{"formula": "Ba2SrSi6", "sg": "R-3", "xc": "PET-OMAD-S (machine-learned potential)", "mean atomic volume [Å^3/atom]": 24.0}
{"formula": "cubic BaNbO3", "xc": "DFT (r2SCAN)", "mean atomic volume [Å^3/atom]": 13.8, "experiment": "volume 13.18 Å³/atom (diffraction)"}
{"formula": "Nb4Ge3Sn", "sg": "Pm", "xc": "DFT-LDA", "mean atomic volume [Å^3/atom]": 18.6}
{"formula": "Ti3Mo3C4N2", "sg": "P4mm", "xc": "SG4", "mean atomic volume [Å^3/atom]": 9.8}
{"formula": "BaHN", "sg": "I4mm", "xc": "OFR2", "mean atomic volume [Å^3/atom]": 16.8}
{"formula": "KNaLiSb", "sg": "R3m", "xc": "MACE-MPA-0 (machine-learned potential)", "mean atomic volume [Å^3/atom]": 32.9}
{"formula": "Mg2SiO4", "sg": "Fd-3m", "xc": "PET-OMAD-S (machine-learned potential)", "mean atomic volume [Å^3/atom]": 9.4, "experiment": "volume 9.36 Å³/atom (diffraction)"}
{"formula": "CGe2Si5", "sg": "I-42m", "xc": "hybrid DFT (HSE06)", "mean atomic volume [Å^3/atom]": 17.6}
{"formula": "Ba2Cu2ZnO2Se2", "sg": "I4/mmm", "xc": "PET-OMat-S (machine-learned potential)", "mean atomic volume [Å^3/atom]": 19.0}
{"formula": "ordered AuSn0.5Ge0.5As", "sg": "P1", "xc": "r2SCAN+D3(BJ)-ATM", "mean atomic volume [Å^3/atom]": 23.1}
{"formula": "SrMgTaPt2", "sg": "I-4m2", "xc": "MACE-MPA-0 (machine-learned potential)", "mean atomic volume [Å^3/atom]": 22.0}
{"formula": "Mn2OSe", "sg": "I-42d", "xc": "hybrid DFT (HSE06)", "remark": "not the ground state", "mean atomic volume [Å^3/atom]": 18.8}
{"formula": "ZrWSi", "sg": "Ima2", "xc": "GAM", "mean atomic volume [Å^3/atom]": 16.1}
{"formula": "Ca3Zn2Ga", "sg": "P4/mmm", "case": "(100) biaxial strain, ε = -0.5%", "xc": "HISS", "mean atomic volume [Å^3/atom]": 25.2}
{"formula": "Ti4Pt4In2BiSb", "sg": "I-4", "xc": "DFT (PBEsol)", "mean atomic volume [Å^3/atom]": 19.8}
{"formula": "magnesium monoxide", "sg": "Fm-3m", "case": "uniaxial strain ε = +2% along [001]", "xc": "optPBE-vdW", "mean atomic volume [Å^3/atom]": 9.7, "experiment": "unstrained MgO (Fm-3m): volume 9.31 Å³/atom (296 K, diffraction)"}
{"formula": "La2MnO4", "sg": "I4/mmm", "xc": "hybrid DFT (HSE06)", "remark": "not the ground state", "mean atomic volume [Å^3/atom]": 14.9}
{"formula": "Hf2ZrTaSe2Te6", "sg": "P1", "xc": "rVV10", "mean atomic volume [Å^3/atom]": 29.3}
{"formula": "CdAlInSeTe3", "sg": "P1", "xc": "DFT (r2SCAN)", "mean atomic volume [Å^3/atom]": 32.8}
{"formula": "MgIn2Se4", "sg": "R-3m", "xc": "DFT-LDA", "mean atomic volume [Å^3/atom]": 26.1}
{"formula": "Ir2Pt", "sg": "Immm", "xc": "DFT (r2SCAN)", "mean atomic volume [Å^3/atom]": 14.5}
{"formula": "Mg3PBr3", "sg": "Pm-3m", "xc": "SCAN+rVV10", "mean atomic volume [Å^3/atom]": 22.4}
{"formula": "As2S2Se", "sg": "R-3m", "xc": "HSE06+D3", "mean atomic volume [Å^3/atom]": 21.1}
{"formula": "Nd2Ir3Pt", "sg": "R-3m", "xc": "MS-B86bl", "mean atomic volume [Å^3/atom]": 18.2}
{"formula": "AlCd", "sg": "P-3m1", "case": "(4+4) SL", "xc": "PET-MAD-S 1.6 (machine-learned potential)", "mean atomic volume [Å^3/atom]": 19.3}
{"formula": "AcGaF6", "sg": "R-3m", "case": "external pressure of 4 GPa", "xc": "PET-MAD-S 1.6+D3(BJ) (machine-learned potential)", "mean atomic volume [Å^3/atom]": 12.1}
{"formula": "ordered In0.4Al0.6As", "sg": "Imm2", "xc": "DFT (PBEsol)", "mean atomic volume [Å^3/atom]": 24.8}
{"formula": "Ir5Pt", "sg": "P4/mmm", "xc": "HSE12s", "mean atomic volume [Å^3/atom]": 14.1}
{"formula": "HfNi6Sn", "sg": "P-6m2", "xc": "MACE-MPA-0 (machine-learned potential)", "mean atomic volume [Å^3/atom]": 12.9}
{"formula": "Pd2Mg3", "sg": "P-3m1", "xc": "SG4", "mean atomic volume [Å^3/atom]": 18.5}
{"formula": "CaSn2S3", "sg": "I4/mmm", "xc": "DFT-LDA", "mean atomic volume [Å^3/atom]": 22.7}
{"formula": "V4FeW3", "sg": "Im-3m", "xc": "OFR2", "mean atomic volume [Å^3/atom]": 13.6}